{"compound": "RuCo3Ag", "space_group": "R3m", "method": "DFT (PBEsol)", "ΔEf [eV/atom]": 0.3}
{"compound": "C2Cl4N3P", "space_group": "Cmcm", "method": "LC-ωPBE", "calculated electronic band gap [eV]": 10.9}
{"compound": "Rb2CaSe2O8", "space_group": "R-3m", "system": "biaxial ε∥ = -0.75%, (0001) plane", "method": "hybrid DFT (HSE06)", "effective mass of electrons [m_0]": 0.48}
{"compound": "Nb2Ru3", "space_group": "I4/mmm", "method": "DFT-LDA", "remark": "doubtful: it includes the strain energy of another functional's geometry", "ΔEf [eV/atom]": -0.1}
{"compound": "ZnSnSSe", "space_group": "P63mc", "method": "HSE06+BSE", "median photon energy of the optical transitions [eV]": 4.349}
{"compound": "FeCo2Ni", "space_group": "I-4m2", "method": "HISS", "remark": "doubtful: the run may have ended in a false, metastable or unconverged electronic or spin state", "average DOS within approximately ±0.2 eV of the Fermi level [states/eV per atom]": 0.423, "spin polarization ratio near the Fermi energy [%]": -56.65, "largest local spin magnetic moment μ_spin [μ_B]": 3.264}
{"compound": "TlVF8", "space_group": "Amm2", "system": "uniaxially strained by +1% along [001]", "method": "rSCAN", "calculated lowest direct band-gap energy E_dir [eV]": 2.723}
{"compound": "Nb3Co4Ge2Si2", "space_group": "Immm", "method": "r2SCAN+rVV10", "cell volume per atom [Å³ per atom]": 13}
{"compound": "Hf3Ir", "space_group": "Pm-3n", "method": "DFT (r2SCAN)", "ΔEf [eV/atom]": -0.5}
{"compound": "W4Se5Te3", "space_group": "P3m1", "system": "-1% biaxial strain in the (0001) plane", "method": "rev-vdW-DF2", "calculated lowest direct band-gap energy E_dir [eV]": 0.533}
{"compound": "Cu5Al7", "space_group": "Amm2", "method": "MACE-MPA-0 (machine-learned potential)", "lowest zone-center optical phonon frequency (negative if imaginary) [cm^-1]": 68.91}
{"compound": "V2WSi6", "space_group": "C222", "method": "MACE-MPA-0 (machine-learned potential)", "arithmetic mean of the Voigt and Reuss shear moduli [GPa]": 166.4, "Young's modulus E in the Hill approximation [GPa]": 410.4, "Voigt-Reuss-Hill Poisson ratio ν_VRH": 0.233, "longitudinal sound velocity vl (polycrystalline) [km s⁻¹]": 8.576, "vt (polycrystal) [km s⁻¹]": 5.062, "elastic-constant Debye temperature TD [K]": 711.9}
{"compound": "Ba4RuAu", "space_group": "C2/m", "method": "DFT (PBEsol)", "average DOS within approximately ±0.2 eV of the Fermi level [states/eV per atom]": 0.750, "arithmetic mean of the Voigt and Reuss shear moduli [GPa]": 6.29, "Young's modulus E in the Hill approximation [GPa]": 16.20, "Voigt-Reuss-Hill Poisson ratio ν_VRH": 0.288, "longitudinal sound velocity vl (polycrystalline) [km s⁻¹]": 1.920, "vt (polycrystal) [km s⁻¹]": 1.048}
{"compound": "GaBN2", "space_group": "P3m1", "system": "+2% biaxial strain in the (0001) plane, other dimensions held", "method": "DFT (PBEsol)", "calculated lowest direct band-gap energy E_dir [eV]": 3.275}
{"compound": "graţianite (MnBi2S4)", "system": "ferromagnetically ordered", "method": "DFT (r2SCAN)", "effective mass of electrons [m_0]": 0.35}
{"compound": "C4H20B4Cl2N2O6", "space_group": "P-1", "method": "HSE06+D3", "remark": "doubtful", "directionally averaged hole effective mass (harmonic mean) [m_0]": 5.747}
{"compound": "InHgGaF6", "space_group": "P312", "method": "PET-MAD-S 1.6 (machine-learned potential)", "cell volume per atom [Å³ per atom]": 17}
{"compound": "K3SeO4F", "space_group": "I4/mcm", "system": "applied [100]–[001] shear of +0.75%", "method": "DFT (PBEsol)", "remark": "doubtful", "directionally averaged hole effective mass (harmonic mean) [m_0]": 2.942}
{"compound": "KZrCl3", "space_group": "P63/mmc", "method": "PET-OMat-S (machine-learned potential)", "remark": "without LO-TO splitting", "top zone-centre optical mode [cm^-1]": 264}
{"compound": "NbTaGe", "space_group": "I4/mmm", "method": "PBEsol+DMFT", "largest paramagnetic-state d-shell local moment at long times [μ_B]": 0.100, "largest instantaneous d-electron local moment [μ_B]": 1.742, "mass enhancement m*/m": 1.090}
{"compound": "C5H8Cl8Nb2O5", "space_group": "P21/c", "method": "PET-OMat-S+D3(BJ) (machine-learned potential)", "bulk modulus [GPa]": 9}
{"compound": "Ga2SiSe", "space_group": "I-42d", "system": "applied [100]–[001] shear of +4.5%", "method": "DFT (PBEsol)", "median photon energy of the optical transitions [eV]": 3.338, "energy difference ΔE with respect to the unstrained lattice [meV atom⁻¹]": 6.304, "shear stress σs [GPa]": 1.956}
{"compound": "FePt3Ni2", "space_group": "P1", "system": "ordered P1 structure", "method": "SevenNet-l3i5 (machine-learned potential)", "vt (polycrystal) [km s⁻¹]": 1.900, "elastic-constant Debye temperature TD [K]": 266.1}
{"compound": "CaTiRhP2", "space_group": "I-4m2", "method": "PBEsol+DMFT", "largest paramagnetic-state d-shell local moment at long times [μ_B]": 0.278, "largest instantaneous d-electron local moment [μ_B]": 1.655, "mass enhancement m*/m": 1.172}
{"compound": "LiMnPO", "space_group": "Pmma", "method": "DFT (r2SCAN)", "cell volume per atom [Å³ per atom]": 13}
{"compound": "V5Cu", "space_group": "P4/mmm", "method": "SevenNet-l3i5 (machine-learned potential)", "elastic stiffness c44 [GPa]": 42.71, "Voigt-Reuss-Hill Poisson ratio ν_VRH": 0.363, "longitudinal sound velocity vl (polycrystalline) [km s⁻¹]": 5.608, "vt (polycrystal) [km s⁻¹]": 2.598, "elastic-constant Debye temperature TD [K]": 367.8}
{"compound": "Co4CuSe8", "space_group": "F-43m", "system": "-1% biaxial strain in the (111) plane", "method": "GAM", "average DOS within approximately ±0.4 eV of the Fermi level [states/eV per atom]": 0.701, "energy difference ΔE with respect to the unstrained lattice [meV atom⁻¹]": 0.851, "average in-plane normal stress (+ tensile, − compressive) [GPa]": -0.657}
{"compound": "C4H10N2O4", "space_group": "P212121", "system": "-1.5% biaxial strain in the (001) plane, other dimensions held", "method": "DD-RSH-CAM", "calculated lowest direct band-gap energy E_dir [eV]": 9.719, "measured": "unstrained C4H10N2O4 (P212121): optical gap 5.1 eV (single crystal, UV-vis absorbance and diffuse reflectance edge)"}
{"compound": "WC-type NbN", "system": "under 1.5 GPa", "method": "DFT (r2SCAN)", "density ρ [g/cm³]": 8.211, "avg. NN distance rNN [Å]": 2.227, "minimum distance from Nb to any other atom [Å]": 2.227, "measured": "NbN (fcc, Fm-3m) at ambient pressure: density 8.4 g/cm³ (298 K)"}
{"compound": "TiNBr", "space_group": "R-3m", "method": "r2SCAN+D3(BJ)", "a [Å]": 3.431, "c-axis lattice parameter [Å]": 28.35, "density ρ [g/cm³]": 4.886, "avg. NN distance rNN [Å]": 2.253, "smallest first-neighbour distance of bromine [Å]": 2.747, "maximum distance from Br to its first-shell neighbors [Å]": 3.023}
{"compound": "VMn3Te8", "space_group": "R-3m", "method": "MACE-MPA-0 (machine-learned potential)", "remark": "doubtful: it includes the strain energy of another functional's geometry", "ΔEf [eV/atom]": -0.3}
{"compound": "CsK3S2", "space_group": "I-42d", "method": "vdW-DF-C09", "remark": "doubtful", "directionally averaged hole effective mass (harmonic mean) [m_0]": 2.761}